{"formula": "Ag2Cu2Al", "sg": "R3m", "xc": "DFT-PBE", "remark": "doubtful: the k-mesh, or the interpolation on it, may be too coarse", "average DOS within approximately ±0.2 eV of the Fermi level [states/eV per atom]": 0.280}
{"formula": "orthorhombic NbTaSb2", "sg": "Imm2, no. 44", "xc": "DFT-PBEsol", "volume [A^3/atom]": 21.0}
{"formula": "monoclinic Ge2Si3", "sg": "C2/m, no. 12", "xc": "Tersoff (force field)", "volume [A^3/atom]": 21.0}
{"formula": "zinc-blende ZnSe", "sg": "F-43m, no. 216", "case": "+3% biaxial strain in the (001) plane, other dimensions held", "xc": "DFT-PBEsol", "mean nearest-neighbour (NN) spacing [angstrom]": 2.487, "shortest Zn–X distance (X in the first shell) [angstrom]": 2.487, "distance from zinc to the furthest atom in its first coordination sphere [angstrom]": 2.487}
{"formula": "perovskite caesium calcium chloride", "case": "-1.5% biaxial strain in the (110) plane", "xc": "GW (G0W0@PBE)", "theoretical band-gap energy [eV]": 7.94}
{"formula": "tetragonal chromium(IV) oxide (CrO2)", "sg": "P4_2nm, no. 102", "xc": "DFT-PBE", "remark": "not the ground state", "volume [A^3/atom]": 9.6, "experiment": "CrO2 (P42/mnm): volume = 9.50 Å³/atom (diffraction)"}
{"formula": "cubic NbHfSrPbO6", "sg": "F-43m, no. 216", "case": "-0.5% biaxial strain in the (001) plane", "xc": "DFT-PBEsol", "average DOS within approximately ±0.2 eV of the Fermi level [states/eV per atom]": 0.332, "E_strained − E_unstrained [meV atom⁻¹]": 0.986, "average in-plane stress (tensile positive) [GPa]": -2.091}
{"formula": "hexagonal MoWTaAs3", "sg": "P-6m2, no. 187", "xc": "DFT-PBE", "average DOS within approximately ±0.4 eV of the Fermi level [states/eV per atom]": 0.468}
{"formula": "orthorhombic Co2MgO3", "sg": "Cmc2_1, no. 36", "xc": "rigid-ion Morse (force field)", "bulk modulus K [GPa]": 117}
{"formula": "monoclinic MoW3Se4Te4", "sg": "Pm, no. 6", "case": "-1.2% uniaxial strain along [100]", "xc": "rev-vdW-DF2", "remark": "doubtful", "m_e* [m_e]": 0.47}
{"formula": "Sn2GeSi", "sg": "P3m1", "case": "at 1.5 GPa", "xc": "PET-OMat-S (machine-learned potential)", "lowest optical-branch frequency at the BZ center (negative for an imaginary mode) [1/cm]": 36.95}
{"formula": "cubic perovskite barium zirconium oxide", "xc": "DFT-PBEsol", "volume [A^3/atom]": 14.7, "experiment": "volume = 14.73 Å³/atom (diffraction)"}
{"formula": "AlB2-type yttrium diboride", "case": "+0.75% uniaxial strain along [1-100]", "xc": "DFT (LDA)", "volume [A^3/atom]": 11.6, "experiment": "unstrained YB2 (P6/mmm): volume = 12.12 Å³/atom (diffraction)"}
{"formula": "rhombohedral CoNi3N", "sg": "R3m, no. 160", "xc": "DFT-PBE", "volume [A^3/atom]": 10.7}
{"formula": "TiSi2O6", "sg": "C2", "case": "+1% biaxial strain in the (100) plane", "xc": "DFT (r2SCAN)", "lowest optical-branch frequency at the BZ center (negative for an imaginary mode) [1/cm]": 87.65, "average electronic part of the relative permittivity": 2.745, "directionally averaged long-wavelength refractive index": 1.657}
{"formula": "RhCo2Ag", "sg": "P3m1", "xc": "PW91", "average DOS within approximately ±0.2 eV of the Fermi level [states/eV per atom]": 0.817, "Fermi-surface average of v_F [10⁵ m/s]": 3.689, "near-E_F spin polarization [%]": -30.51, "maximum site-projected spin moment [μ_B]": 1.793}